Simulation summary

According to GAM, Mg5ZnGa6 in Immm, no. 71 has a density of electronic states g(E) within roughly 0.4 eV on either side of the Fermi level of 0.361 states/eV per atom.
According to r2SCAN, the (001) surface of Hf6MnZn5 in Immm (6.8 Å film) has a density of electronic states g(E) within roughly 0.2 eV on either side of the Fermi level of 1.088 states/eV per atom.
At the PET-OMat-S (machine-learned potential) level, the (11-20) face of ordered Sc0.5Al0.5N in P3m1, no. 156 (5.0 Å thick) shows a γ_surf of 1.57 J m-2.
According to r2SCAN-L, Au(Si) in Ba3SiO5 (tribarium silicate) in I4/mcm, no. 140 (1 out of 4) (remark: doubtful: it includes the strain energy of another functional's geometry) has a ΔE_sub of 10.74 eV.
At the r2SCAN+rVV10 level, a neutral H vacancy in H2Pb3O3I2 in P-1 (40-atom cell, from the pure elements) shows a formation enthalpy of 2.21 eV.
According to HSE06, an isolated sheet of Pb5S2I6 in C2/m, no. 12 (2 ML) has an ionization potential (IP) of 6.30 eV.
According to PBEsol, Mg5CdS6 in C2/m, no. 12 has a V/N of 17.8 Å^3/atom.
At the MS0 level, the (101) surface of LaRhGeO in P4/nmm (11.1 Å film) shows a density of electronic states g(E) within roughly 0.2 eV on either side of the Fermi level of 0.189 states/eV per atom.
At the r2SCAN+D3(BJ) level, vanadium incorporated on the Ru sublattice in orthorhombic ruthenium diboride (1 out of 8) shows a ΔE_sub of -1.01 eV.
At the PBEsol level, CaZnCdTeO6 in R3, no. 146 shows a hole effective mass mh* harmonically averaged over directions of 2.804 m0, a polycrystalline shear modulus in the Voigt-Reuss-Hill approximation of 54.64 GPa, a Young's modulus E in the Hill approximation of 144.4 GPa, a C11 of 232.2 GPa, a C12 of 122.1 GPa and a C13 of 88.52 GPa.
According to r2SCAN, Au substituting for Rh in TiRhCo2 in P4/mmm (1 in 8) has a density of electronic states g(E) within roughly 0.4 eV on either side of the Fermi level of 1.068 states/eV per atom.
According to MACE-MPA-0 (machine-learned potential), Rh2Ir5Pt in C222, no. 21 has an E_form of 0.00 eV atom⁻¹.
According to PET-OMAD-S (machine-learned potential), As substituting for Sn in Y2ZnSn in P-1 (1 in 8) has a ΔE_sub of -1.00 eV.
At the PBEsol level, a (0001) surface slab of MnAu3 (~9 Å thick, outermost Au replaced by Cu) shows a calculated band-gap energy of 0.00 eV.
At the TM level, neutral Vac(Ga) in Ba2Mg6Ga3 in P31m, no. 157 (33-atom supercell, elemental reference states) (remark: doubtful: it includes the strain energy of another functional's geometry) shows a formation enthalpy of 0.84 eV.
According to r2SCANh, CoCr2O4 (cobalt chromite) in I41/amd, no. 141 has a calculated largest Eg near the Fermi energy of 3.014 eV, a calculated gap between the highest occupied and lowest unoccupied levels of 3.014 eV and a maximum atom-resolved spin moment of 2.873 μ_B. When CoCr2O4 (Fd-3m) is measured, the band gap is 2.5 eV (single crystal, 10 K, optical conductivity onset from reflectivity).
According to WC, Rb4PtAs2 in C2/m, no. 12 has a density of electronic states g(E) within roughly 0.4 eV on either side of the Fermi level of 0.696 states/eV per atom.
At the PBEsol level, ordered Hf1.5Zr0.5CSn in P3m1, no. 156 shows a V/N of 17.1 Å^3/atom.
According to r2SCAN+rVV10, the (001) surface of Ca3InN3 in Cmcm (12.5 Å film) (remark: doubtful: it includes the strain energy of another functional's geometry) has a γ_surf of 0.83 J m-2.
According to r2SCAN, the (110) surface of Zr2TiCu in P4/mmm (8.7 Å film) has a density of electronic states g(E) within roughly 0.2 eV on either side of the Fermi level of 1.205 states/eV per atom.
At the r2SCAN level, Sb(Mg) in MgV2O4 in Imma, no. 74 (1 out of 4) shows a lattice parameter along the a axis of 5.900 angstrom, a unit-cell edge length b of 6.059 angstrom, a lattice constant c of 8.630 angstrom, an average distance from the impurity site to the 6 nearest atoms of 2.225 angstrom and a relative variation of the volume per atom of 5.022 %.
At the r2SCAN+SOC level, the (100) surface of SrMg4Ga2 in Cmmm (4.5 Å film) (remark: doubtful) shows a density of electronic states g(E) within roughly 0.2 eV on either side of the Fermi level of 0.595 states/eV per atom.
According to WC, neutral Vac(Br) (site 1 of 2) in Rb2WClBr5 in I4mm, no. 107 (36-atom supercell) (remark: doubtful: a missing or small moment may come from starting with too little spin, or none) has a density of electronic states g(E) within roughly 0.4 eV on either side of the Fermi level of 0.849 states/eV per atom.
According to r2SCAN, S substituting for N (next to 3 Nb, 1 Ta and 2 Zr) in Zr4TaNb3N8 in Amm2 (1 in 16) has a lattice parameter along the a axis of 5.604 angstrom, a unit-cell edge length b of 6.198 angstrom, a lattice constant c of 10.74 angstrom, an average distance from the impurity site to the 6 nearest atoms of 2.413 angstrom and a relative variation of the volume per atom of 3.049 %.
According to r2SCAN+SOC, the (110) face of BaInP in P4/nmm, no. 129 (9.6 Å thick) has a γ_surf of 0.31 J m-2.
According to TASK, HNiOCl in R3m, no. 160 has a maximum atom-resolved spin moment of 1.645 μ_B.
At the PBEsol level, the (101) face of CaLa2Pt2 in P4/mbm, no. 127 (14.4 Å thick) shows a workfunction of 2.89 eV.
According to r2SCAN, Ti3Pd3Si2Ge in P-6, no. 174 has a density of electronic states g(E) within roughly 0.4 eV on either side of the Fermi level of 0.583 states/eV per atom and a mixing enthalpy with respect to P-62m TiPdGe and P-62m TiPdSi of -6.217 meV per atom.
At the HSE06 level, the (11-20) face of BaLaNO in R3m, no. 160 (11.3 Å thick) shows an average nearest-neighbor distance of 2.360 angstrom, a slab thickness between the outermost nuclei of 9.731 angstrom and a separation of the closest pair of atoms of 2.237 angstrom.
At the r2SCAN level, the (11-20) surface of Hf4InC2As in P-6m2 (5.0 Å film) shows a density of electronic states g(E) within roughly 0.2 eV on either side of the Fermi level of 0.504 states/eV per atom.
According to r2SCAN+D3(BJ), BS2 (boron disulfide) in P21/c, no. 14 has a lattice parameter along the a axis of 6.813 angstrom, a unit-cell edge length b of 10.54 angstrom, a lattice constant c of 7.710 angstrom and a lattice parameter β (conventional cell) of 117.6 degrees.
At the r2SCAN+rVV10 level, an isolated sheet of ScOCl (scandium oxychloride) in Pmmn, no. 59 (2 ML) shows an EA of 3.88 eV.